Computed values

At the r²SCAN level, the point defect V_{Y}× (next to 3 Se and 3 Te) in Y8PTe4Se3 [R-3m, no. 166] (32-site supercell, all Δμ = 0 relative to the elemental phases) shows a defect formation energy of 0.83 eV. At the r2SCAN+rVV10 level, MgMn2Pd5 [C2/m, no. 12] shows an electronic density of states near the Fermi level (within about 0.4 eV) of 0.308 states/eV per atom and a max. atomic spin moment m_s of 4.199 μB. At the r2SCAN+rVV10 level, an atomically thin sheet of CaTlTeI [R3m, no. 160] (3-layer stack) (remark: doubtful) shows a work function of 6.13 eV. At the PET-OMat-S (machine-learned potential) level, the (110) surface plane of AuCu4 [I4/m, no. 87] (film 16.5 angstroms in thickness) shows a specific surface energy of 1.53 J/m2. In the lab, Cu0.8Au0.2 (alloy) shows a mean surface energy of 1.16 J/m² (1123 K). At the PBEsol level, VP2O7 [C2/c, no. 15] shows a cell length a of 15.18 Å, a b-axis lattice constant of 4.203 Å and a c of 9.609 Å. Experiment gives it a = 15.14, b = 4.195, c = 9.573 Å (alpha, monoclinic C2/c, 300 K, on the paper's own axes). At the r²SCAN level, the (001) surface of SrMg4Ag2 [P42/mnm] (6.8 Å film) shows a mean distance to the closest neighbouring atom of 2.861 Å, a film thickness t from the outermost nuclear positions of 4.424 Å and a smallest interatomic separation of 2.762 Å. At the PBEsol level, the (100) surface plane of YFeB [P4/nmm, no. 129] (film 8.8 angstroms in thickness) shows a mean distance to the closest neighbouring atom of 2.218 Å, a film thickness t from the outermost nuclear positions of 7.011 Å and a smallest interatomic separation of 1.905 Å. According to vdW-DF3-opt2, the (100) surface plane of CaAu2Zn5 [Immm, no. 71] (film 9.5 angstroms in thickness) (remark: doubtful: it includes the strain energy of another functional's geometry) has a specific surface energy of 0.99 J/m2. At the BLYP level, the point defect V_{Ru}× in TaRuCoZn [F-43m, no. 216] (32-site supercell, all Δμ = 0 relative to the elemental phases) (remark: doubtful: it includes the strain energy of another functional's geometry) shows a defect formation energy of 0.65 eV. According to r2SCAN+D3(BJ)-ATM, CsK2Li3Se3O12 [Imm2] (remark: doubtful) has a directionally averaged hole effective mass (harmonic mean) of 2.674 m0. At the HISS level, the (10-10) surface plane of V2ZnN [P6_3/mmc, no. 194] (film 7.4 angstroms in thickness) (remark: doubtful: it includes the strain energy of another functional's geometry) shows a specific surface energy of 2.68 J/m2. At the r²SCAN level, the (110) surface of Ag7Al3 [Pmm2] (7.1 Å film) shows a work function of 4.48 eV. According to r2SCAN+D3(BJ), a neutral S interstitial in TaSn4S7Se3 [P3m1] (45-atom cell) has an electronic density of states near the Fermi level (within about 0.4 eV) of 0.159 states/eV per atom. At the r²SCAN level, In substituting for Pd (next to 4 Cu, 7 Pd and 3 Ti) in TiPd7Cu4 [P-3m1] (3.57% In) shows an electronic density of states near the Fermi level (within about 0.4 eV) of 0.554 states/eV per atom. At the r²SCAN level, the point defect P_{Se} in ZnIr2Se4 [I4_1/amd, no. 141] (site fraction 1/16) shows a substitution energy E_sub of 0.50 eV. According to LDA, the (010) surface of Si2CGe [C2/m] (3.5 Å film) has a work function of 4.79 eV.